DFT results

* AgZnAuI4 in I-4: DFT-r2SCAN mean atomic volume 35.3 A^3/atom
* Li3Br2Cl in No. 164: r2SCAN, at 300 K with vibrations r2SCAN volume at room temperature including vibrational effects 20.35 A^3/atom
* Rb5Sb4 in No. 12: r2SCAN+rVV10 lowest plasma energy ħω_p over all polarisations 0.32 eV, fraction of incident solar radiation absorbed by a flat surface 76 %, −Re(ε)/Im(ε) at a wavelength of 555 nm 0.00, reflectivity at 555 nm 26 %, visible light transmission (VLT) at 10 nm film thickness 63 %, 555 nm reflectivity contrast between light polarizations 30 points
* delta′-Ti2N: DFT-PBEsol E_form -1.44 eV/atom [measured: Ti2N (P42/mnm): formation enthalpy = -397.4 kJ/mol (handbook value quoted as experimental)]
* BaNiP2 in No. 63: DFT-r2SCAN spin polarization of the current (negative for minority spin) 0.0 %, min. plasma freq. over all directions 0.25 eV, largest principal plasma frequency 0.45 eV, resistivity scaling figure of merit ρ0 × λ 817.5 10⁻¹⁶ Ω m², resistivity times electron mean free path along the axis where the product is smallest 515.3 10⁻¹⁶ Ω m², vF (rms) 1.76 10⁵ m/s
* PaWBeB in No. 19: DFT-PBEsol E_form -0.16 eV/atom
* Cs4BeAs2 in No. 166: an independent-particle absorption spectrum (r2SCAN, shifted to HSE06's gap) (remark: by direct transitions alone, 0.63 eV above the indirect gap) photon energy at α = 1 × 10⁴ cm⁻¹ 2.13 eV
* Zn2SbI in No. 122: r2SCAN+rVV10 DOS effective mass of electrons mde 0.13 m_0, electron effective mass in the lightest direction 0.14 m_0, effective electron mass mn* in the direction of largest mass 0.14 m_0, splitting between the lowest and next conduction bands at the conduction band minimum 0.86 eV, DOS effective mass md* for holes 2.64 m_0, minimum eigenvalue of the hole effective-mass tensor 0.57 m_0
* BrF3 in No. 36: r2SCAN+rVV10 total magnetic moment per atom 0.00 Bohr magnetons per atom
* Ta2SeS5 in P21/m: vdW-DF3-opt2 total magnetic moment per atom 0.00 Bohr magnetons per atom
* Ca3TeO6 in P21/c: DFT-r2SCAN E_form -2.62 eV/atom
* Y3Se4 in No. 221: r2SCAN+rVV10 total magnetic moment per atom 0.00 Bohr magnetons per atom
* GeBr2 in No. 166: DFT-HSE06 theoretical lowest direct bandgap 3.00 eV
* CsTlRe2O8 in No. 148: r2SCAN+rVV10 ρ 5.98 g/cm³, formation energy ΔEcp relative to the most competing phases 47 meV atom⁻¹, cohesion energy 5.31 eV/atom
* CsMgH3 in R-3m, carriers: holes: full matrix elements in PBEsol, on HSE06's bands hole mobility μh (full matrix elements) 25 cm² V⁻¹ s⁻¹
* TiTaN3 in No. 161: DFT-r2SCAN ρ 8.17 g/cm³, cohesion energy 6.74 eV/atom
* Mg2Zn3Se5 in No. 119: DFT-HSE06 theoretical lowest direct bandgap 2.79 eV
* KPt2Te2 in No. 194: DFT-r2SCAN ρ 8.73 g/cm³, formation energy ΔEcp relative to the most competing phases 73 meV atom⁻¹, cohesion energy 3.93 eV/atom, Fermi-level density of states 0.28 per eV per atom
* PtGe2 in No. 225: anisotropic Eliashberg theory in r2SCAN superconducting transition temperature from anisotropic Eliashberg theory with the r2SCAN functional 2.4 K
* Mo2Sn9S4 in P-3m1: r2SCAN+rVV10 total magnetic moment per atom 0.00 Bohr magnetons per atom
* CaIn6Sn in No. 225: DFT-r2SCAN total magnetic moment per atom 0.00 Bohr magnetons per atom
* RhSeCl in No. 12: r2SCAN+rVV10 electron effective mass m* 0.63 m_0
* L10 PdZn in P4/mmm: r2SCAN+rVV10, from the Fermi surface average unscreened plasma frequency 7.47 eV
* MgGa2As2S4 in No. 166: optB86b-vdW mean atomic volume 21.6 A^3/atom
* Sb2O3 in No. 12: r2SCAN+rVV10 E_form -1.40 eV/atom [measured: Sb4O6 (cubic, Fd-3m): formation enthalpy = -1440.6 kJ/mol, or -1.4931 eV/atom (298 K)]
* La2WO6 in No. 68: DFT-r2SCAN (remark: without LO-TO splitting) highest Γ-point phonon frequency 918 cm-1
* RbNa2AuO2 in No. 58: DFT-r2SCAN E_form -1.19 eV/atom
* Tl2SnCl6 in No. 225: r2SCAN+rVV10 mean atomic volume 26.7 A^3/atom [measured: volume = 27.53 Å³/atom (diffraction)]
* Ta3O7F in Cmmm: r2SCAN+rVV10 theoretical lowest direct bandgap 2.44 eV
* Ba2ZnTeO6 in Fm-3m: G0W0@r2SCAN theoretical Eg,dir − Eg (G0W0, no excitonic effects) 0.00 eV
* VBe4C3 in No. 166: DFT-r2SCAN ρ 3.49 g/cm³, formation energy ΔEcp relative to the most competing phases 63 meV atom⁻¹, cohesion energy 5.64 eV/atom, Fermi-level density of states 0.14 per eV per atom
* Rb3BrF2 in No. 71: DFT-HSE06 theoretical lowest direct bandgap 5.71 eV